Q: What does revPBE give for TaNbN2 [C2/m] (-3% biaxial strain in the (001) plane)?
A: The near-Fermi-level density of states (DOS, window half-width ≈ 0.2 eV) is 0.174 states/eV per atom.

Q: What does SevenNet-0 (machine-learned potential) give for Cd6Se5Te [No. 156]?
A: The c44 is 10.38 GPa, the VRH Poisson's ratio is 0.374, the longitudinal sound speed in the polycrystalline material is 3.264 km s⁻¹, the aggregate shear-wave velocity VS is 1.462 km s⁻¹ and the θD from the mean sound velocity is 156.4 K.

Task: estimate the PET-OMat-S (machine-learned potential) result for W6Mo [No. 69].
Answer: mean atomic volume 16.1 Å3/atom

Q: What does PBEsol+D3(BJ) give for LiS2O2Cl [No. 44]?
A: The me* is 2.15 m0.

Task: estimate the MACE-MPA-0 (machine-learned potential) result for TiMoH [Cm] (-1.6% biaxial strain in the (100) plane).
Answer: mean atomic volume 11.4 Å3/atom

Task: estimate the rev-vdW-DF2 result for SnMoTe4 [No. 10].
Answer: near-Fermi-level density of states (DOS, window half-width ≈ 0.2 eV) 0.663 states/eV per atom

Q: What does r2SCAN meta-GGA give for TiNbO4 [No. 119]?
A: The net spin moment is 0.12 μ_B/atom.

Task: estimate the DFT-LDA result for Sr2YTaF12 [No. 21].
Answer: mean atomic volume 13.4 Å3/atom

Q: What does GGA-PBE give for cadmium metasilicate [No. 148] (at 2 GPa)?
A: The mean atomic volume is 10.6 Å3/atom.
When CdSiO3 (P21/c) at ambient pressure is measured, the volume is 12.62 Å³/atom (293 K, diffraction).

Task: estimate the rVV10 result for SnI2 [R-3m].
Answer: ρ_calc 4.980 g/cm³, mean distance to the closest neighbouring atom 3.234 Å, a-axis length 4.533 Å, unit-cell parameter c 41.87 Å and average of the 6 shortest interatomic distances from the Sn site 3.234 Å
In experiments on SnI2 (C2/m), the density is 5.21 g/cm³ (288 to 298 K).

Q: What does PET-OMat-S (machine-learned potential) give for BiPbGeTaO6 [F-43m]?
A: The mean atomic volume is 15.5 Å3/atom.

Task: estimate the MACE-MPA-0 (machine-learned potential) result for CrAu4 [I4/m].
Answer: mean atomic volume 17.6 Å3/atom

Q: What does r²SCAN+D4 give for AgAl4 [No. 187]?
A: The near-Fermi-level density of states (DOS, window half-width ≈ 0.2 eV) is 0.346 states/eV per atom.

Q: What does r²SCAN+rVV10 give for PbSiP2 [No. 160] (remark: doubtful)?
A: The hole conductivity effective mass (directional harmonic mean) is 0.464 m0.

Q: What does GGA-PBEsol give for MgY4ScRu2 [R-3m]?
A: The near-Fermi-level density of states (DOS, window half-width ≈ 0.2 eV) is 1.012 states/eV per atom.

Q: What does GGA-PBEsol give for zirconium titanate [No. 65]?
A: The a-axis length is 6.634 Å, the unit-cell parameter b is 6.701 Å, the unit-cell parameter c is 3.104 Å, the ρ_calc is 4.888 g/cm³, the mean distance to the closest neighbouring atom is 1.987 Å and the distance from titanium to the closest atom in its first coordination shell is 1.956 Å.
As measured, ZrTiO4 (orthorhombic, Pbcn) has a density of 5.15 g/cm³ (theoretical density from unit cell).

Task: estimate the GGA-PBEsol result for TaW3Si8 [I4/mmm] (+1% uniaxial strain along [001]).
Answer: near-Fermi-level density of states (DOS, window half-width ≈ 0.4 eV) 0.233 states/eV per atom

Q: What does AM05 give for La4InSnPb4 [P4/m] (remark: doubtful: it includes the strain energy of another functional's geometry)?
A: The ΔHf is -0.54 eV per atom.

Task: estimate the r2SCAN meta-GGA result for CsCuO [I4/mmm].
Answer: mean atomic volume 24.6 Å3/atom
In experiments on CsCuO (Ama2), the volume is 25.60 Å³/atom (diffraction).

Q: What does GW (G0W0@PBEsol) give for LiH [Fm-3m] (+2% uniaxial strain along [111], other dimensions held)?
A: The calculated band gap is 4.74 eV.

Task: estimate the MEAM (force field) result for L12 CuPt3 (+3.6% shear strain between [110] and [001]).
Answer: E(ε) − E(0) 4.139 meV per atom and shear stress 2.564 GPa

Task: estimate the GGA-PBEsol result for Ti6ZnSn [No. 187] (+1% biaxial strain in the (11-20) plane).
Answer: mean atomic volume 16.7 Å3/atom

Task: estimate the GGA-PBE result for InGaAlP3 [No. 8] (-0.75% biaxial strain in the (100) plane).
Answer: a-axis length 13.28 Å, unit-cell parameter b 3.960 Å, unit-cell parameter c 5.618 Å, ρ_calc 3.777 g/cm³, mean distance to the closest neighbouring atom 2.404 Å and distance from gallium to the closest atom in its first coordination shell 2.380 Å

Task: estimate the MACE-MPA-0 (machine-learned potential) result for CsReS4 [No. 141].
Answer: Voigt–Reuss–Hill shear modulus 4.71 GPa, VRH-averaged elastic modulus E 12.63 GPa, c11 17.28 GPa, c12 6.83 GPa, c13 12.28 GPa and c33 34.65 GPa

Task: estimate the GFN1-xTB (tight binding) result for In2GaAlN4 [No. 6] (+2% uniaxial strain along [001]).
Answer: E(ε) − E(0) 1.846 meV per atom and stress along the uniaxial loading direction (positive for tension) 1.984 GPa

Q: What does rev-vdW-DF2 give for hexagonal Ge2Bi2Te5 [No. 164] (-1% biaxial strain in the (0001) plane)?
A: The E(ε) − E(0) is 1.488 meV per atom and the avg. in-plane stress (+ = tension) is -0.741 GPa.

Task: estimate the GGA-PBE result for V2Mn3CoGa2 [No. 160] (remark: doubtful: it includes the strain energy of another functional's geometry).
Answer: ΔHf -0.23 eV per atom

Task: estimate the GGA-PBEsol result for SnSiO4 [No. 3] (-3% uniaxial strain along [010]).
Answer: E(ε) − E(0) 1.402 meV per atom and stress along the uniaxial loading direction (positive for tension) -0.889 GPa

Task: estimate the MACE-MPA-0 (machine-learned potential) result for In3GaAs4 [No. 160].
Answer: ΔHf -0.25 eV per atom

Task: estimate the GGA-PBE result for Ga3NAs2 [P3m1] (-0.5% uniaxial strain along [0001]).
Answer: mean transverse strain ε_trans 0.115 %

Task: estimate the CHGNet 0.3.0 (machine-learned potential) result for a two-dimensional structure of In3Se2S (+1.5% biaxial strain in its plane).
Answer: E(ε) − E(0) 1.429 meV per atom and average in-plane stress (tensile positive) 0.407 N/m

Q: What does revPBE give for a sheet of PbS?
A: The electron affinity (EA) is 2.53 eV.